DFT results

| Compound | Space group | measured | Method | Remark | Mean atomic volume [Å³/atom] |
|---|---|---|---|---|---|
| Hg3As2Cl2 | P-1 | - | rev-vdW-DF2 | - | 29.1 |
| hexagonal Al3 Cu1 Ti2 | P6_3/mmc, No. 194 | - | HSE06 | doubtful | 15.2 |
| ilmenite-type NaMnCl3 | - | volume 23.36 Å³/atom (diffraction) | PBEsol | - | 22.7 |
| monoclinic Cd1 Mg1 Se1 Te1 | Cc, No. 9 | - | r²SCAN | - | 30.8 |
| cubic Ca1 O4 Sr3 | Pm-3m, No. 221 | - | HSE06 | - | 16.5 |
| tetragonal Cd6 Mn1 Ni1 | P4/mmm, No. 123 | - | PET-OMat-S (machine-learned potential) | - | 18.2 |
| monoclinic Ba7 O16 Pb1 Si4 | Pm, No. 6 | - | MACE-MPA-0 (machine-learned potential) | - | 16.5 |
| monoclinic Ca12 O4 Si3 Sn1 | Pm, No. 6 | - | MACE-MPA-0 (machine-learned potential) | doubtful | 22.0 |